wurtzite MgSe, biaxial ε∥ = +1.5%, (11-20) plane by MACE-MPA-0 (machine-learned potential) => V/N 27.6 Å³/atom
HgAs2O6 in P-31m by GGA-PBE => V/N 12.1 Å³/atom; vs measured: volume = 11.28 Å³/atom (293 K, diffraction)